Calculated properties

OFR2 run on orthorhombic Co₂PtNiSi₄ (Amm2, orthorhombic) finished: average DOS within approximately ±0.2 eV of the Fermi level = 0.313 states/eV per atom, spin polarization near E_F = -35.89 %, largest local spin magnetic moment μ_spin = 0.417 μB
rVV10 run on tetragonal Ag₄InSn₂Sb (I4/mmm, tetragonal) finished: average DOS within approximately ±0.2 eV of the Fermi level = 0.514 states/eV per atom
mBEEF run on hexagonal CrNiGe (P6₃/mmc, hexagonal) (remark: not the ground state) finished: average DOS within approximately ±0.2 eV of the Fermi level = 0.423 states/eV per atom, spin polarization near E_F = 21.31 %, largest local spin magnetic moment μ_spin = 3.302 μB
HSE06 run on cubic Pd₃Hf (Pm3̄m, cubic) finished: average DOS within approximately ±0.2 eV of the Fermi level = 0.127 states/eV per atom
r2SCAN+SOC run on Fe4Pt3Mn (Pmmm) finished: average DOS within approximately ±0.2 eV of the Fermi level = 0.576 states/eV per atom, largest local spin magnetic moment μ_spin = 3.677 μB, maximum absolute local orbital moment = 0.069 μB
rev-vdW-DF2 run on hexagonal TiWIr₆ (P6̄m2, hexagonal) finished: average DOS within approximately ±0.2 eV of the Fermi level = 0.406 states/eV per atom
r2SCAN run on tetragonal NbIr₈ (I4/mmm, tetragonal) finished: average DOS within approximately ±0.2 eV of the Fermi level = 0.818 states/eV per atom
WC run on Lu3ScHfN4 (Cm), +1.5% shear strain between [010] and [100] finished: average DOS within approximately ±0.2 eV of the Fermi level = 0.300 states/eV per atom
r2SCAN+D3(BJ)-ATM run on W2N3 (P63/mmc) finished: average DOS within approximately ±0.2 eV of the Fermi level = 0.356 states/eV per atom
r2SCAN run on Cd4SnSe5 (I4/mmm) finished: average DOS within approximately ±0.2 eV of the Fermi level = 0.120 states/eV per atom
PBEsol run on tetragonal TaTiNb₄Ge₄ (P4/m, tetragonal), (110) in-plane biaxial strain of +2.25%, no out-of-plane cell relaxation finished: average DOS within approximately ±0.2 eV of the Fermi level = 0.581 states/eV per atom, strain energy = 20.53 meV per atom, mean in-plane stress σ_∥ (positive = tensile) = 8.750 GPa
PBEsol run on rhombohedral Sn₂Cd₃Se₂Te₃ (R3̄m, rhombohedral), keeping the Sn₂Ge₃Se₂Te₃ lattice finished: average DOS within approximately ±0.2 eV of the Fermi level = 0.218 states/eV per atom
rMS-RPBEl run on monoclinic CuSb (P2₁/m, monoclinic), P = 8 GPa finished: average DOS within approximately ±0.2 eV of the Fermi level = 0.376 states/eV per atom, average Fermi velocity = 10.26 10⁵ m/s
HISS run on orthorhombic plutonium (Fddd, orthorhombic), (010)-plane biaxial strain: +3.6% (remark: doubtful: it relaxed to a cell whose proportions differ from the given one's by over 8%) finished: average DOS within approximately ±0.2 eV of the Fermi level = 0.316 states/eV per atom, average Fermi velocity = 3.219 10⁵ m/s, strain energy = 75.68 meV per atom, mean in-plane stress σ_∥ (positive = tensile) = 18.85 GPa
BLYP run on rhombohedral Sc₄AgNi₂Mg (R3̄m, rhombohedral) finished: average DOS within approximately ±0.2 eV of the Fermi level = 0.833 states/eV per atom
LDA run on tetragonal Mn₃Fe₃Pt₂Ni₂ (P4mm, tetragonal) finished: average DOS within approximately ±0.2 eV of the Fermi level = 1.083 states/eV per atom, spin polarization near E_F = -10.95 %, largest local spin magnetic moment μ_spin = 3.241 μB
rSCAN run on monoclinic Pb₂Sn₂AsSb₃ (C2/m, monoclinic) finished: average DOS within approximately ±0.2 eV of the Fermi level = 0.548 states/eV per atom
HSE06 run on Al5Sc3 (Cmmm), on the lattice of Mg5Sc3 finished: average DOS within approximately ±0.2 eV of the Fermi level = 0.513 states/eV per atom
rSCAN run on tetragonal Ba₂CdPb₇ (P4̄m2, tetragonal) finished: average DOS within approximately ±0.2 eV of the Fermi level = 0.466 states/eV per atom
MS-B86bl run on rhombohedral Fe₄CoAl₂ (R3̄m, rhombohedral), P = 2 GPa finished: average DOS within approximately ±0.2 eV of the Fermi level = 0.651 states/eV per atom, spin polarization near E_F = -14.69 %, largest local spin magnetic moment μ_spin = 2.192 μB
r2SCAN+rVV10 run on orthorhombic TaNiSi₂ (Cmcm, orthorhombic) finished: average DOS within approximately ±0.2 eV of the Fermi level = 0.439 states/eV per atom
MS-PBEl run on hexagonal MoZrN₂ (P6̄m2, hexagonal) finished: average DOS within approximately ±0.2 eV of the Fermi level = 0.441 states/eV per atom
TPSS run on monoclinic Ta₅Ag₃ (C2/m, monoclinic), (010)-plane biaxial strain: +0.8% finished: average DOS within approximately ±0.2 eV of the Fermi level = 0.857 states/eV per atom
WC run on tetragonal CaPt₂AlSn (P4/nmm, tetragonal), [110] axis strained uniaxially by +1% finished: average DOS within approximately ±0.2 eV of the Fermi level = 0.566 states/eV per atom
AM05 run on tetragonal RhNiCu₃Al₅ (P4mm, tetragonal), (100)-plane biaxial strain: +2% finished: average DOS within approximately ±0.2 eV of the Fermi level = 0.309 states/eV per atom
r2SCAN+SOC run on AuSnBi (I4mm), on the lattice of AgSnBi (remark: doubtful) finished: average DOS within approximately ±0.2 eV of the Fermi level = 0.464 states/eV per atom, average Fermi velocity = 7.221 10⁵ m/s
PBEsol run on Co3Au3Sn2 (Pm), on the lattice of Co3Cu3Sn2 finished: average DOS within approximately ±0.2 eV of the Fermi level = 0.653 states/eV per atom
PBEsol run on tetragonal NdCuIn₃ (I4mm, tetragonal) (remark: doubtful) finished: average DOS within approximately ±0.2 eV of the Fermi level = 1.510 states/eV per atom
rMS-RPBEl run on orthorhombic CoPd (Pmma, orthorhombic) finished: average DOS within approximately ±0.2 eV of the Fermi level = 0.712 states/eV per atom, average Fermi velocity = 3.686 10⁵ m/s, spin polarization near E_F = -62.33 %, largest local spin magnetic moment μ_spin = 2.069 μB; vs measured: CoPd (alloy, Fm-3m): ordered moment = 2 μB (for Co, neutron diffuse scattering)
PBEsol run on Hf2Mo (C2/m), on the lattice of Ti2Mo finished: average DOS within approximately ±0.2 eV of the Fermi level = 0.852 states/eV per atom
PBEsol run on orthorhombic Ba₃Sn₂Ge₂ (Immm, orthorhombic), keeping the Ba₃Ga₂Ge₂ lattice finished: average DOS within approximately ±0.2 eV of the Fermi level = 0.540 states/eV per atom
PBEsol run on monoclinic Pd₃Cu₇ (C2/m, monoclinic), [001] axis strained uniaxially by +2.4% finished: average DOS within approximately ±0.2 eV of the Fermi level = 0.348 states/eV per atom, strain energy = 3.694 meV per atom, longitudinal stress in uniaxial tension (+) or compression (−) = 3.641 GPa